crystal, symmetry, system, theory, result, measured
W3MoSe8, No. 25, "Br substitutional on Se (Br_Se) (site 2 of 4), substitution level 1/16", PBE+D3(BJ), cell length a 3.270 Å; unit-cell parameter b 12.77 Å; c 5.664 Å; mean distance between the dopant and its 3 nearest neighbours 2.622 Å; change in cell volume per atom -0.329 %, -
TiMo2ReS8, Pmm2, "N substituting for S (next to 2 Mo and 1 Ti), 1 in 16", PBE+D3(BJ), cell length a 3.183 Å; unit-cell parameter b 11.66 Å; c 5.482 Å; mean distance between the dopant and its 3 nearest neighbours 1.978 Å; change in cell volume per atom -0.834 %, -
2H-tungsten disulfide, -, -, rev-vdW-DF2, cell length a 3.171 Å; c 12.39 Å; crystallographic density D_x 7.629 g/cc; mean NN distance 2.417 Å; average interlayer spacing 6.197 Å, "a = 3.154 Å (2H), density 7.5 g/cm³ (hexagonal, 298 K)"
InGa3Se3S, No. 156, "Pb substitutional on In (Pb_In), substitution level 1/4", PBE+D3(BJ), cell length a 3.803 Å; c 16.09 Å; mean distance between the dopant and its 4 nearest neighbours 2.773 Å; change in cell volume per atom 1.178 %, -
B27 titanium monosilicide, -, -, PBEsol, cell length a 6.461 Å; unit-cell parameter b 3.625 Å; c 4.967 Å; crystallographic density D_x 4.336 g/cc; mean NN distance 2.470 Å; min. internuclear distance 2.394 Å, "a = 6.55, b = 3.64, c = 4.99 Å (published cell of synthetic TiSi, on the paper's own axes), density 4.34 g/cm³ (orthorhombic, printed as specific gravity)"
Ca2AuAs, Immm, under -3% of biaxial strain in the (110) plane (on the ordered crystal's own axes), PBEsol, cell length a 4.904 Å; unit-cell parameter b 5.153 Å; c 6.936 Å, -
Ta2O5, Cmmm, "N substituting for O (site 1 of 3), 1 in 20", PBEsol, cell length a 3.844 Å; unit-cell parameter b 13.02 Å; c 3.864 Å; mean distance between the dopant and its 2 nearest neighbours 1.989 Å; change in cell volume per atom -0.149 %, -
AuIn4, C2/m, -, PBEsol, cell length a 6.165 Å; unit-cell parameter b 3.560 Å; c 11.09 Å; crystallographic density D_x 9.092 g/cc; mean NN distance 2.926 Å; β (conventional cell) 100.1 deg, -
Al4HfZrC5, No. 8, -, PBE, cell length a 5.789 Å; unit-cell parameter b 3.342 Å; c 13.82 Å, -
InGa2Al3N6, No. 156, "Cd substitutional on Ga (Cd_Ga) (site 1 of 2), substitution level 1/6", PBEsol, cell length a 3.213 Å; c 15.81 Å; mean distance between the dopant and its 4 nearest neighbours 2.190 Å; change in cell volume per atom 1.958 %, -
Ba2HfZrO6, P4/mmm, "Ta substituting for Hf, 1 in 4", PBE, cell length a 4.207 Å; c 8.431 Å; mean distance between the dopant and its 6 nearest neighbours 2.045 Å; change in cell volume per atom -0.615 %, -
BaSi6N8, No. 44, -, PBE, cell length a 8.018 Å; unit-cell parameter b 9.440 Å; c 4.886 Å, "a = 7.932, b = 9.344, c = 4.836 Å (powder X-ray diffraction, on the paper's own axes)"
CoNi2, -, "(0001) film, about 12 Å thick ({111} on the underlying cubic axes)", PBEsol, cell length a 2.452 Å; mean NN distance 2.425 Å; height difference Δz between the highest and lowest atoms 9.924 Å, -
MgAu2TiGe2, R3m, -, PBEsol, cell length a 4.286 Å; c 21.25 Å, -
Al8Se7S, No. 8, "Pb substitutional on Al (Pb_Al) (site 8 of 8), substitution level 1/16", PBE+D3(BJ), cell length a 33.13 Å; unit-cell parameter b 3.716 Å; c 6.467 Å; mean distance between the dopant and its 4 nearest neighbours 2.781 Å; change in cell volume per atom 1.231 %, -
ScSb3Se2Te4, -, "Ti substitutional on Sb (Ti_Sb) (site 2 of 3) in a sheet, substitution level 1/6", PBE, cell length a 4.119 Å; unit-cell parameter b 7.403 Å; height difference Δz between the highest and lowest atoms 7.043 Å; mean distance between the dopant and its 6 nearest neighbours 2.767 Å; relative change in area per atom -0.446 %, -
HfSSe, -, two-dimensional structure, PBEsol, cell length a 3.655 Å; height difference Δz between the highest and lowest atoms 3.019 Å, -
CoNi3Si4, No. 146, "Mn substitutional on Co (Mn_Co), substitution level 1/4", PBEsol, cell length a 6.288 Å; c 7.679 Å; mean distance between the dopant and its 7 nearest neighbours 2.361 Å; change in cell volume per atom 0.201 %, -
MgBeZn4Se6, P3m1, -, PBEsol, cell length a 3.959 Å; c 19.52 Å, -
wurtz-stannite Li2CdGeO4, -, -, PBEsol, cell length a 6.612 Å; unit-cell parameter b 5.473 Å; c 5.147 Å; crystallographic density D_x 4.688 g/cc; mean NN distance 1.865 Å; mean separation ⟨d⟩ between germanium and its 4 closest neighbors 1.772 Å, "a = 6.64, b = 5.47, c = 5.13 Å (diffraction, on the paper's own axes)"
MoSi7C8, No. 160, "N substitutional on C (N_C) (site 1 of 8), doped with 12.5% nitrogen", PBE, cell length a 3.085 Å; c 62.26 Å; mean distance between the dopant and its 4 nearest neighbours 1.909 Å; change in cell volume per atom -1.018 %, -
Sn2S3Se, No. 166, -, PBEsol, cell length a 7.468 Å; c 17.86 Å; crystallographic density D_x 4.765 g/cc; mean NN distance 2.597 Å; mean separation ⟨d⟩ between selenium and its 3 closest neighbors 2.696 Å, -
AuAg12In3, Pmmm, "Cd substituting for Ag (site 5 of 5), 8.33% Cd", r2SCAN, cell length a 4.106 Å; unit-cell parameter b 5.952 Å; c 12.00 Å; mean distance between the dopant and its 12 nearest neighbours 2.973 Å; change in cell volume per atom 1.131 %, -
Bi4SSeTe4, No. 12, -, PBE+D3(BJ), cell length a 19.90 Å; unit-cell parameter b 4.271 Å; c 7.397 Å; crystallographic density D_x 7.758 g/cc; mean NN distance 3.031 Å; β (conventional cell) 97.13 deg, -